First-principles data

| compound | space group | case | measured | theory | remark | result |
|---|---|---|---|---|---|---|
| BaCu2O2 | I41/amd | - | volume = 16.48 Å³/atom (diffraction) | MACE-MPA-0 (machine-learned potential) | - | volume 17 Å³ per atom |
| β-indium(II) selenide | P63/mmc, no. 194 | -1% uniaxial strain along [1-100] | InSe (P63/mmc): band gap = 1.34 eV (as the energy of the lowest free exciton, at 17 K, by optical absorption, on a single crystal) | mBEEF | - | calculated smallest direct gap 1.077 eV |
| monoclinic MgCd2HgS4 | Pm, no. 6 | - | - | rSCAN | - | hole mass (harmonic mean over directions) 0.445 m_e |
| orthorhombic Co5As | Cmmm, no. 65 | - | - | LDA | - | net magnetic moment 0.9 μB per atom |
| orthorhombic Gd2MnFe2 | Immm, no. 71 | - | - | PBEsol+DMFT | - | largest lasting moment of a d shell in the paramagnet 0.784 μB; largest instantaneous moment of a d shell 2.221 μB; mass enhancement of the quasiparticles 1.800 |
| monoclinic Pb3WO6 | C2/m, no. 12 | - | - | LDA | doubtful: it includes the strain energy of another functional's geometry | formation energy -1.8 eV per atom |
| Sc3AlAsS3 | Immm | - | - | PET-OMAD-S (machine-learned potential) | - | formation energy -1.5 eV per atom |
| monoclinic Mn4ZnSSeTe3 | Cm, no. 8 | - | - | HSE06 | not the ground state | net magnetic moment 2.0 μB per atom |
| cubic monocalcium silicate perovskite | Pm-3m, no. 221 | +1% uniaxial strain along [001] | unstrained CaSiO3 (P-1): volume = 13.23 Å³/atom (diffraction) | PBEsol | - | volume 9 Å³ per atom |
| monoclinic RbNaMgO2 | C2/c, no. 15 | at 15 GPa | - | HSE06 | - | calculated band gap 5.4 eV |
| orthorhombic V4NiPd | Cmmm, no. 65 | +3% biaxial strain in the (001) plane | - | r²SCAN+rVV10 | - | volume 13 Å³ per atom |
| trigonal In3NAs2 | P3m1, no. 156 | -1.5% uniaxial strain along [0001] | - | PBEsol | - | density of states within about 0.2 eV of the Fermi level 0.126 states/eV per atom; energy relative to the unstrained cell 1.818 meV/atom; uniaxial stress, positive in tension -1.577 GPa |
| hexagonal trinickel nitride | - | - | - | r²SCAN+rVV10 | - | volume 10 Å³ per atom |
| cubic TiIrGe | F-43m, no. 216 | - | - | PBEsol | - | density of states within about 0.2 eV of the Fermi level 1.509 states/eV per atom; mean Fermi velocity 2.223 10⁵ m/s; shear modulus (Hill average) 43.16 GPa; Young's modulus (Hill average) 119.7 GPa; elastic constant C11 226.7 GPa; elastic constant C12 151.3 GPa |
| orthorhombic TiCoCuAl | Pmmm, no. 47 | - | - | HISS | - | calculated band gap 0.0 eV |
| rhombohedral CaLi4P2 | R-3m, no. 166 | - | - | PBEsol | without LO-TO splitting | highest zone-center phonon frequency 481 cm⁻¹ |